Simulation summary

compound, space group, system, method, remark, result, expt.
Mn1 O1, P63mc, in the unit cell of CdO, SCAN, -, largest single-site spin moment (m_max) 4.557 Bohr magnetons, "unstrained Mn1 O1 (rocksalt with rhombohedral distortion below the Neel temperature, Fm-3m): ordered moment 4.892 μB (for Mn)"
Ge8 Ta1 V2 W1, P-1, -, r2SCAN meta-GGA, -, mean interatomic distance between tungsten and its 10 nearest neighbouring atoms 2.726 angstrom, -
Bi1 Hf1 Rh1, F-43m, -, r2SCAN+rVV10, -, effective mass of electrons 0.19 m0, -
AlVO4, F-43m, -, DFT (PBEsol), -, Voigt–Reuss–Hill shear modulus 22.47 GPa; Hill-averaged Young's modulus 62.60 GPa; elastic stiffness coefficient c11 115.9 GPa; elastic stiffness coefficient c12 87.99 GPa; elastic stiffness coefficient c44 30.93 GPa, -
Ru1 Ta1 Ti2, P4/mmm, in the unit cell of ZrTi2Ru, HISS, -, DOS within ~0.2 eV of EF 0.658 states/eV per atom; average electron speed at the Fermi level 4.059 10⁵ m/s, -
Pb2 S1 Sn1 Te2, P-3m1, -, GW (G0W0@PBEsol), -, theoretical energy gap 0.52 eV, -
LaIn, Cmcm, -, LAK, doubtful: it includes the strain energy of another functional's geometry, formation energy -0.63 eV atom⁻¹, -
Mg2Si, Fm-3m, +2% biaxial strain in the (111) plane, PBEsol+D3(BJ), -, strain energy per atom 7.217 meV per atom; mean in-plane stress σ∥ (positive = tensile) 2.682 GPa, -